Calculated properties

With r2SCAN+U, we obtain for Cu1 Na2 O8 Se2 (P-1) a mean local plus induced spin moment per Cu atom of 1 μ_B.

With r2SCAN, we obtain for Co9 Hf1 Y2 (R-3m) a volume of 14.1 Å³ per atom.

Calculations on Al3 Ge2 Ru1 Y3 (P-62m) with r2SCAN yield a Fermi-level DOS projected onto Y 4d orbitals (per eV per Y atom) of 0.39, a Fermi-level DOS projected onto Ru 4d orbitals (per eV per Ru atom) of 0.29, a Fermi-level DOS projected onto Al 3p orbitals (per eV per Al atom) of 0.16, a Fermi-level DOS projected onto Ge 4s orbitals (per eV per Ge atom) of 0.003 and a Fermi-level DOS projected onto Ge 4p orbitals (per eV per Ge atom) of 0.094.

With HSE06, we obtain for Ba1 O4 Pu1 Rb1 (I4mm) a calculated energy band gap of 2.75 eV.

With r2SCAN, we obtain for Hf1 Pd9 Sn2 (P4/mmm) a density of states at the Fermi level with spin-orbit coupling of 0.18 per eV per atom.

Calculations on Ba4InP4 (P42/nmc) with r2SCAN+rVV10 yield a density of electronic states at ε_F of 0.87 per eV per atom.

Calculations on I6 In1 Rb2 Tm1 (R-3) with r2SCAN+rVV10 yield a m*_DOS (electrons) of 1.5 m_0, an effective conduction band density of states (300 K) of 4.5e+19 cm^-3, an energy distance from the lowest conduction band to the next of 0.31 eV, a hole effective mass m_h* of 1.3 m_0, a hole density-of-states effective mass of 2.8 m_0 and a valence-band effective DOS at 300 K of 1.2e+20 cm^-3.

Calculations on Ge1 Mg1 O4 Zn1 (P4₁22) with r2SCAN yield an average QTAIM charge of Mg of 1.76 e, an average QTAIM charge of Zn of 1.37 e, an average QTAIM charge of Ge of 2.45 e and an average QTAIM charge of O of -1.40 e.

With HSE06, we obtain for orthorhombic copper germanate a calculated minimum direct energy gap of 3.95 eV. As measured, CuGeO3 (dehydrated dioptase type, R-3) has a band gap of 3.47 eV (powder, 300 K, UV-VIS reflectance).

With r2SCAN shifted to the HSE06 gap, we obtain for LiSrAs (Pnma) a refractive index n_a at 589 nm of 3.33, a RI at 589 nm (along b) of 3.18 and a n_c(589 nm) of 3.19.

Calculations on Ga2 Y2 Zn1 (P4/mbm) with r2SCAN yield an imaginary part of the dielectric constant due to interband transitions at 0.5 eV of 41, an imaginary part of the dielectric constant due to interband transitions at 0.75 eV of 33, an imaginary part of the dielectric constant due to interband transitions at 1 eV of 32, an imaginary part of the dielectric constant due to interband transitions at 1.25 eV of 36, an imaginary part of the dielectric constant due to interband transitions at 1.5 eV of 26 and an imaginary part of the dielectric constant due to interband transitions at 2 eV of 15.

With r2SCAN+rVV10 shifted to the HSE06 gap, we obtain for Cl2 K2 O2 (P-3m1) a direct-transition absorption onset at α = 1 × 10⁴ cm⁻¹ of 3.80 eV, a calculated absorption onset energy minus bandgap of 0.13 eV, a direct-transition absorption onset at α = 10 × 10⁴ cm⁻¹ of 3.85 eV, a direct-transition absorption coefficient α(589 nm) of 0.00 per μm and a maximum theoretical PV efficiency for a 0.5-micrometer-thick absorber (direct absorption only) of 0.3 %.

With r2SCAN+rVV10, we obtain for BiSb3S6 (P21/m) a Pugh's ductility index (B/G) of 2.02, a longitudinal wave speed c_L of 3.35 km/s, a speed of sound (transverse waves) of 1.83 km/s, an average speed of sound of 2.04 km/s, a T_Debye of 208 K and a theoretical minimum κ_L of 0.46 W/mK.

With r2SCAN+rVV10, we obtain for La2 S1 Se1 (Pmmn) a real part of the relative permittivity at 633 nm of -2.4 and an imaginary part of the dielectric constant at a wavelength of 633 nm of 2.1.

Calculations on nickel germanide (P6/mmm) with r2SCAN yield an electric field gradient (EFG) V_zz at nickel nuclei of -3.51 ×10²¹ V/m², a η_Q(Ni) of 0.40, a Ni quadrupolar coupling magnitude of 13.8 MHz and a highest-frequency Ni NQR line of 7.06 MHz.

Calculations on Ag1 F6 Pd1 Zn1 (C2/c) with r2SCAN shifted to the HSE06 gap yield a RI at 589 nm (along b) of 2.51, an index of refraction at 589 nm along a principal axis tilted 12° from a of 2.18 and a principal refractive index at 589 nm (axis inclined 12° to c) of 2.69.

Calculations on C₃₂H₂₀N₄ (P-1) with r2SCAN+rVV10 yield a volume of 10.0 Å³ per atom.

With HSE06, we obtain for Br6 Pb2 Ra1 (P-31m) a calculated minimum direct energy gap of 4.06 eV, a calculated energy gap including spin-orbit interaction of 3.41 eV and a calculated minimum vertical band gap in the presence of SOC of 3.41 eV.

Calculations on C₂H₇AgN₆O (P2₁/c) with r2SCAN+rVV10 yield a Pugh's ductility index (B/G) of 2.44, a longitudinal wave speed c_L of 4.01 km/s, a speed of sound (transverse waves) of 2.07 km/s, an average speed of sound of 2.31 km/s, a T_Debye of 333 K and a theoretical minimum κ_L of 1.1 W/mK.

With r2SCAN+rVV10, we obtain for Sr2RhAs (P21/m) a 4d-projected electron count per Rh site in the occupied bands of 8.9, a centroid of the occupied Rh 4d PDOS (E_F = 0) of -1.90 eV, a 4s-projected electron count per As site in the occupied bands of 1.7, a centroid of the occupied As 4s PDOS (E_F = 0) of -11.03 eV, a 4p-projected electron count per As site in the occupied bands of 4.4 and a centroid of the occupied As 4p PDOS (E_F = 0) of -3.03 eV.

With r2SCAN, we obtain for YPt2In7 (I4/mmm) a wavelength of the dip in reflectivity of 630 nm and a reflectivity at the dip of 60 %.

Calculations on Dy1 Na2 Sb1 Te4 (P2/m) with r2SCAN+rVV10 (remark: 4f levels left out) yield a calculated energy band gap of 1.20 eV.

With r2SCAN+rVV10, we obtain for C₁₄H₁₈Cl₄MoN₂ (C2/m) a 2p-projected electron count per C site in the occupied bands of 2.9, an occupied C 2p band center relative to the valence band maximum of -5.11 eV, a 3p-projected electron count per Cl site in the occupied bands of 5.4 and an occupied Cl 3p band center relative to the valence band maximum of -2.66 eV.

With r2SCAN + spin-orbit coupling, we obtain for C2H4K2N2O5 (P21/c) a valence-band spin splitting Δ_v of 0.00 meV, a linear spin-splitting coefficient for holes of 0.00 eV Å, a conduction-band spin splitting of 0.00 meV and a spin-splitting coefficient α_CB of 0.00 eV Å.